Calculated properties

Q: What does r2SCAN meta-GGA give for Pd3V2 (103) (I4/mmm, tetragonal) (Pd-terminated, with V, Pd and V beneath)?
A: The work function Φ is 4.36 eV.

Q: What does r2SCAN meta-GGA give for the (001) surface of ScGeSe (P4/nmm) (ending in Se over Sc)?
A: The work function Φ is 5.68 eV.

Task: estimate the r2SCAN meta-GGA result for Ru2LaAs2 (001) (I4/mmm, tetragonal) (La-terminated, with As beneath).
Answer: work function Φ 2.41 eV

Task: estimate the r2SCAN meta-GGA result for h-RuZrAs (0001) (Zr3As-terminated, with Ru3As2 beneath).
Answer: work function Φ 4.03 eV

Q: What does r2SCAN meta-GGA give for IrRu3Y2 (0001) (P63/mmc, hexagonal) (Y-terminated, with 3 Ru beneath)?
A: The work function Φ is 2.00 eV.

Q: What does r2SCAN meta-GGA give for Ni3Y2Si5 (021) (Ibam, orthorhombic) (Ni3Y2Si5-terminated, with Ni3Y2Si5 beneath)?
A: The work function Φ is 4.23 eV.

Q: What does r2SCAN meta-GGA give for the (110) surface of L12 Pt3Zn (Pm-3m) (ending in PtZn over 2 Pt)?
A: The work function Φ is 5.00 eV.

Q: What does r2SCAN meta-GGA give for Rh3LaSi2 (110) (Imma, orthorhombic) (Si-terminated, with Rh beneath)?
A: The work function Φ is 4.72 eV.

Q: What does r2SCAN meta-GGA give for ZrMgSc2 (100) (P4/mmm, tetragonal) (MgZr-terminated, with 2 Sc beneath)?
A: The work function Φ is 3.30 eV.

Q: What does r2SCAN meta-GGA give for the (100) surface of Y2NiPt3Ge4 (P-4m2) (ending in YNiPtGe2 over YPt2Ge2)?
A: The work function Φ is 4.18 eV.

Task: estimate the r2SCAN+rVV10 result for the (101) surface of BiIn3Te2 (I4/mmm) (ending in In over Te, In and Te).
Answer: work function Φ 4.39 eV

Q: What does r2SCAN meta-GGA give for the (001) surface of SrCdGe (Pnma) (ending in Sr over Ge)?
A: The work function Φ is 2.25 eV.

Q: What does r2SCAN meta-GGA give for Al7CuLaCa (100) (P4mm, tetragonal) (CaAl4-terminated, with LaCuAl3 beneath)?
A: The work function Φ is 3.91 eV.

Q: What does r2SCAN meta-GGA give for Mg15Si (0001) (P-6m2, hexagonal) (Mg3Si-terminated, with 3 Mg beneath)?
A: The work function Φ is 3.80 eV.

Q: What does r2SCAN meta-GGA give for Ga9Pd2Yb3 (011) (Immm, orthorhombic) (terminated by a half layer of Ga, with Ga and Yb beneath)?
A: The work function Φ is 4.13 eV.

When IrSrO3 (orthorhombic perovskite, Pnma) is measured, the work function is 5.3 eV (film, XPS secondary electron cut-off).
Task: estimate the r2SCAN meta-GGA result for 6H-IrSrO3 (110) (C2/c, monoclinic) (terminated by a half layer of Sr2Ir2, with O beneath).
Answer: work function Φ 3.87 eV

Task: estimate the r2SCAN+rVV10 result for the (10-1) surface of AuCrTe4 (P2/m) (ending in half a plane of Cr over Te).
Answer: work function Φ 5.01 eV

Task: estimate the r2SCAN meta-GGA result for Rh2RuCoLa8 (010) (P2/m, monoclinic) (terminated by a half layer of La2Rh, with La2Ru beneath).
Answer: work function Φ 2.65 eV

Q: What does r2SCAN meta-GGA give for AlFe5Ti4 (100) (P4/mmm, tetragonal) (terminated by 5 Fe, with Ti4Al beneath)?
A: The work function Φ is 4.02 eV.

Q: What does r2SCAN meta-GGA give for the (001) surface of La2Co3NiP4 (P-4m2) (ending in half a plane of La over P)?
A: The work function Φ is 1.80 eV.

Q: What does r2SCAN meta-GGA give for the (10-10) surface of Ca2Ni3CuSi2 (P3m1) (ending in half a plane of CaNiCu over 2 Si)?
A: The work function Φ is 3.41 eV.

Task: estimate the r2SCAN meta-GGA result for Pd2CaF11 (101) (I4/mcm, tetragonal) (F-terminated, with F beneath) (remark: The work function lies outside the usual range, so it may be wrong).
Answer: work function Φ 9.14 eV

Q: What does r2SCAN meta-GGA give for L12 Co3Ta (110) (Pm-3m, cubic) (TaCo-terminated, with 2 Co beneath)?
A: The work function Φ is 3.83 eV.

Q: What does r2SCAN meta-GGA give for 1H-AlCaSi (10-10) (P-6m2, hexagonal) (Ca-terminated, with Si beneath)?
A: The work function Φ is 1.79 eV.